Simulation summary

compound  symmetry  case  theory  remark  result  measured
InPOTeSe2  P1  -  r²SCAN  -  mean atomic volume 28.0 Å³ per atom  -
V3Al  Pm-3n  +1.5% uniaxial strain along [110], other dimensions held  r²SCAN  -  density of states N(E) averaged over approximately E_F ± 0.2 eV 1.201 states/eV per atom; spin polarization near the Fermi level -22.37 %; largest local magnetic moment (spin contribution) 0.463 Bohr magnetons  -
Zn4Ag  C2/m  -  HSE  -  E_f 0.00 eV/atom  -
In2Ca2O5  I-42m  -  HLE16  -  electron band mass 0.45 m0  -
In2CaO4  Cmcm  +1.5% biaxial strain in the (100) plane, other dimensions held  r²SCAN  -  wavenumber of the lowest-lying optical phonon at the Brillouin zone centre (negative if imaginary) 52.27 cm^-1  -
GaOsNbMg  F-43m  -  HSE  -  E_f -0.34 eV/atom  -
Cs4AuCuAs2  C2/m  at 8 GPa  PBEsol+D3  -  mean atomic volume 26.1 Å³ per atom  -
Hg2ZnAu6Pt3  Cmm2  +2% biaxial strain in the (100) plane  PET-OMat-S (machine-learned potential)  -  energy relative to the unstrained structure 2.770 meV atom⁻¹; average in-plane stress (σ_xx + σ_yy)/2 (tensile > 0) 1.170 GPa  -
In2MoZr3C2  P3m1  -  PET-MAD-S 1.6 (machine-learned potential)  -  E_f -0.66 eV/atom  -
Hg2Cd4Se2TeS3  C2  at 4 GPa  r²SCAN+rVV10  -  mean atomic volume 26.0 Å³ per atom  -
MgCd2HgSe4  Amm2  -  GGA-PBEsol  -  hole effective mass m_h* harmonically averaged over directions 0.134 m0; Hill shear modulus 14.84 GPa; VRH-averaged elastic modulus E 40.54 GPa; isotropic Poisson ratio (VRH) 0.366; polycrystalline longitudinal sound velocity 3.504 km/s  -
TiSiO4  Cmmm  -  HSE  -  calculated E_gap 2.66 eV  -
AlB2  P6/mmm  -  HSE03  -  density of states N(E) averaged over approximately E_F ± 0.4 eV 0.111 states/eV per atom  -
Sr4ZnMg  P4/mmm  -  r²SCAN  -  wavenumber of the lowest-lying optical phonon at the Brillouin zone centre (negative if imaginary) 39.47 cm^-1  -
MoZrN  P4/nmm  -  optB88-vdW  -  mean atomic volume 13.6 Å³ per atom  -
PbIrNb  F-43m  -  GGA-PBEsol  -  electron band mass 0.23 m0  -
Zr3C  Immm  -  MS1  -  E_f -0.44 eV/atom  -
InSc2N3  I4/mmm  at 5 GPa  r²SCAN  -  lattice parameter a 3.198 Å; c 13.64 Å; crystal density 5.875 g/cm³; mean distance to the closest neighbouring atom 2.221 Å; minimum first-shell coordination distance d_min of N 2.202 Å; d_max from N to its first coordination shell 2.331 Å  -
NaCaCdAs  F-43m  -  r²SCAN  -  mean atomic volume 24.2 Å³ per atom  -
VTi3C3N  Amm2  -  GGA-PBEsol  -  E_f -1.09 eV/atom  -
SnTi2Ca2SiO10  C2  +0.75% biaxial strain in the (010) plane  PET-OMAD-S (machine-learned potential)  -  wavenumber of the lowest-lying optical phonon at the Brillouin zone centre (negative if imaginary) -150.4 cm^-1  -
AlInSc2N4  Cm  -  GGA-PBEsol  -  bulk modulus B 209 GPa  -
Cs2RbWO3F3  R3  -  r²SCAN  doubtful: the cells may differ in a second way, such as a distortion that only some of them made, so their differences needn't come from the stated change  ε_∞ (isotropic average) 2.566  -
chalcopyrite ZnSiAs2  -  at 2 GPa  B3PW91  -  calculated E_gap 2.19 eV  ZnSiAs2 (I-42d) at ambient pressure: band gap 1.74 eV (experimental pseudodirect gap quoted from Landolt-Börnstein)
Ca3S2Te  P-3m1  -0.75% biaxial strain in the (0001) plane  r²SCAN  -  wavenumber of the lowest-lying optical phonon at the Brillouin zone centre (negative if imaginary) 96.79 cm^-1; lattice thermal conductivity (κ_xx + κ_yy + κ_zz)/3 at 300 K 6.596 W/(m·K); phonon thermal conductivity perpendicular to the c-axis at 300 K 7.073 W/(m·K); κ_L along the c axis at 300 K 5.642 W/(m·K); directionally averaged lattice thermal conductivity at 300 K without isotope scattering 6.824 W/(m·K)  -
Ga2AuLa3  P4/mmm  -2.25% biaxial strain in the (001) plane  optPBE-vdW  -  mean atomic volume 27.0 Å³ per atom  -
ordered Hg0.8Cd0.2Te  I-4m2  -  GGA-PBEsol  -  mean atomic volume 34.6 Å³ per atom  -
FrRb2Ag3As2  R-3m  -  r²SCAN  without LO-TO splitting  top zone-centre optical mode 229 cm^-1  -
V4NiPd  Cmmm  -3% biaxial strain in the (001) plane  GGA-PBEsol  -  calculated E_gap 0.00 eV  -
In2CrN3  C2/m  -  optPBE-vdW  -  net spin moment 0.00 μB per atom  -
AlB3N4  P-43m  -  PBEsol on HSE06 bands + spin-orbit coupling  -  one-third of the trace of the electron mobility tensor at 300 K 761.8 cm²/(V s); electron mobility along the stress direction at 300 K 761.8 cm²/(V s); electron mobility μ_e at 300 K averaged over directions normal to the stress axis 761.8 cm²/(V s); directionally averaged hole mobility at 300 K 147.1 cm²/(V s); longitudinal hole mobility μ_h (along the stress, T = 300 K) 147.1 cm²/(V s); 300 K mobility of holes averaged over directions perpendicular to the stress 147.1 cm²/(V s)  -
MgNaKTe2  I-4m2  -  HSE  -  calculated direct gap E_g,dir 2.637 eV  -